Li5AlO4 (Pmmn): calculated and measured properties

Volume
- lab: 9.36 Å³/atom (diffraction)
- lab: 9.35 Å³/atom (diffraction)
- calculated, PET-MAD-S 1.6+D3(BJ) (machine-learned potential): 8.994 Å³/atom
- calculated, HSE06 hybrid DFT: 9.19 Å³/atom
- calculated, DFT (PBEsol): 9.25 Å³/atom
- calculated, DFT (PBE): 9.51 Å³/atom
- calculated, r2SCAN meta-GGA: 9.2 Å³/atom
- calculated, rigid-ion Morse (force field): 9.322 Å³/atom